We ran rev-vdW-DF2 on ZrTeS2 [Pm, No. 6] (+3% (001) biaxial strain) and found that its density of states within about 0.2 eV of the Fermi energy is 0.112 states/eV per atom, its strain energy per atom is 11.19 meV per atom and its avg. in-plane stress (+ = tension) is 1.913 GPa.
When ScTa2Ga4 [I4/mmm, No. 139] is calculated with HISS+SOC, the density of states within about 0.2 eV of the Fermi energy is 0.258 states/eV per atom.
We ran LDA+SOC on LiTiSe2 [P-3m1, No. 164] (at a pressure of 4 GPa) and found that its density of states within about 0.2 eV of the Fermi energy is 0.537 states/eV per atom.
We ran vdW-DF-cx on Mg4CuGa [I422] (+2.4% biaxial strain in the (110) plane) and found that its density of states within about 0.2 eV of the Fermi energy is 0.358 states/eV per atom and its avg. in-plane stress (+ = tension) is 2.373 GPa.
Experimentally, CsFeO2 (Pbca) has an ordered moment of 3.9 μB (for Fe, neutron powder diffraction). We ran DFT (PBEsol) on CsFeO2 [Fd-3m] (remark: not the ground state) and found that its density of states within about 0.2 eV of the Fermi energy is 0.539 states/eV per atom, its spin polarization near EF is -47.92 % and its maximum spin magnetic moment on a single atom is 2.229 μB.
When U2Rh2Sn [P4/mbm, No. 127] is calculated with DFT-LDA (remark: doubtful: the average over energy may be far from the value at the Fermi level itself, and can even change the other way), the density of states within about 0.2 eV of the Fermi energy is 2.367 states/eV per atom.
When MoRu6 [C2/m, No. 12] is calculated with v2-sregTM, the density of states within about 0.2 eV of the Fermi energy is 1.083 states/eV per atom.
We ran vdW-DF on Ti2Pt3 [Cmcm, No. 63] and found that its density of states within about 0.2 eV of the Fermi energy is 0.645 states/eV per atom.
When TiSiC2 [Pmm2, No. 25] is calculated with vdW-DF, the density of states within about 0.2 eV of the Fermi energy is 0.396 states/eV per atom and the avg. Fermi velocity vF is 4.622 10⁵ m/s.
When ThBi [R-3m] (+2% uniaxial strain along [0001]) is calculated with AM05+SOC, the density of states within about 0.2 eV of the Fermi energy is 1.073 states/eV per atom and the avg. Fermi velocity vF is 5.428 10⁵ m/s.
We ran DFT (r2SCAN) on AgW3 [Fm-3m] and found that its density of states within about 0.2 eV of the Fermi energy is 1.150 states/eV per atom.
When Ta3Ga4 [Immm, No. 71] is calculated with DFT-LDA, the density of states within about 0.2 eV of the Fermi energy is 0.506 states/eV per atom.
We ran DFT (PBEsol) on WIrO4 [Cmmm] (-1% biaxial strain in the (100) plane) and found that its density of states within about 0.2 eV of the Fermi energy is 0.255 states/eV per atom, its strain energy per atom is 4.693 meV per atom and its avg. in-plane stress (+ = tension) is -6.653 GPa.
We ran mBEEF on Hf5Ga2C3 [R-3m] and found that its density of states within about 0.2 eV of the Fermi energy is 0.253 states/eV per atom.
When La2ZrO2 [I4/mmm, No. 139] is calculated with DFT (r2SCAN), the density of states within about 0.2 eV of the Fermi energy is 1.447 states/eV per atom.
We ran DFT-LDA on FeCuGa2 [P4/mmm] (+2.4% uniaxial strain along [001], other dimensions held) (remark: doubtful: it relaxed to a cell whose proportions differ from the given one's by over 8%) and found that its density of states within about 0.2 eV of the Fermi energy is 0.657 states/eV per atom, its avg. Fermi velocity vF is 3.713 10⁵ m/s, its spin polarization near EF is -2.81 %, its maximum spin magnetic moment on a single atom is 0.799 μB, its magnetocrystalline anisotropy K per atom (K > 0 for an easy axis) is 0.016 meV per atom and its MCA energy density (+ easy axis, − easy plane) is 0.208 MJ/m³.